Calculated properties

MACE-MPA-0 (machine-learned potential) gives tetragonal Hf4CN3 [I4/mmm] a Voigt–Reuss–Hill shear modulus of 173.0 GPa, a Hill Young's modulus E_H of 435.0 GPa, an elastic stiffness c11 of 585.0 GPa, an elastic stiffness c12 of 167.9 GPa, an elastic stiffness c13 of 160.0 GPa and an elastic stiffness c33 of 545.2 GPa.
In experiments on PbTe (Fm-3m), the volume is 33.60 Å³/atom (diffraction). GFN1-xTB (tight binding) predicts that rock-salt PbTe [Fm-3m] has an average volume per atom of 30.1 Å3/atom.
PBEsol predicts that Se-site As (next to 2 Be and 2 Cd) in orthorhombic BeCd2HgSe4 [Pmm2] (site fraction 1/16) has an a-axis lattice constant of 4.075 Å, a length of lattice vector b of 8.203 Å, a c of 5.973 Å, an average distance from the impurity site to the 4 nearest atoms of 2.431 Å and a per-atom volume change ΔV/V_0 of -0.409 %.
PBEsol predicts that Mn substituting for W in ThWB4 [Cmmm] (1 in 4) has a density of states within about 0.4 eV of the Fermi energy of 0.365 states/eV per atom, a degree of spin polarisation around E_F of 4.93 %, a total spin moment per cell of 1.179 μB and a maximum local spin moment of 0.749 μB.
SCAN predicts that a two-dimensional structure of Sn3S2Te3Se (remark: doubtful: it includes the strain energy of another functional's geometry) has a mixing energy relative to isostructural Sn3S2Se4 and Sn3S2Te4 sheets of -14.93 meV/atom.
r2SCAN predicts that a rhombohedral In2Al3P4As(11-20) slab [R3m] (6.0 Å thick film) (remark: doubtful: it includes the strain energy of another functional's geometry) has a surface energy σ of 0.89 J/m^2.
PBEsol predicts that monoclinic Mg2ZnO3 [Cc] has an a-axis lattice constant of 9.794 Å, a length of lattice vector b of 5.655 Å and a c of 6.099 Å.
In experiments on SiC (F-43m), the volume is 10.35 Å³/atom (diffraction). PET-OMat-S (machine-learned potential) gives 3C-SiC [F-43m] an average volume per atom of 10.5 Å3/atom.
LDA predicts that tetragonal ordered Cs0.5K0.5Cl [P4/mmm] (remark: doubtful: it includes the strain energy of another functional's geometry) has a mixing enthalpy with respect to Fm-3m KCl and Fm-3m CsCl of 45.13 meV/atom.
LDA gives a monoclinic Ru3Co4(100) slab [C2/m] (4.1 Å thick film) a surface energy σ of 3.25 J/m^2.
PBEsol predicts that an orthorhombic TiNbCu4(110) slab [Amm2] (3.8 Å thick film) has a density of states within about 0.2 eV of the Fermi energy of 0.909 states/eV per atom.
rev-vdW-DF2 gives a two-dimensional structure of monoclinic CrPS4 (chromium thiophosphate) [C2/m] (layer count 2) a direction-averaged hole mass m_h (harmonic mean) of 1.026 m_0 and a maximum local spin moment of 2.777 μB.
HSE06@PBE gives a (10-10) slab of hexagonal Li3N (lithium nitride) [P6/mmm] (12.5 Å thick film) a calculated smallest valence-to-conduction band gap at the same k-point of 2.092 eV.
PBE predicts that Sn substituting for In in InGa2AsSb2 [I-4m2] (1 in 5) (remark: doubtful: it includes the strain energy of another functional's geometry) has an energy of substitution of 0.16 eV.
PBEsol gives an orthorhombic FeCoNi(010) slab [Imm2] (7.0 Å thick film) a workfunction of 4.75 eV.
LDA predicts that Al-site Zn (site 3 of 3) in monoclinic ordered In0.5Al0.5Se [Cm] (x_Zn = 16.7%) (remark: doubtful) has a total spin moment per cell of 0.232 μB and a maximum local spin moment of 0.057 μB.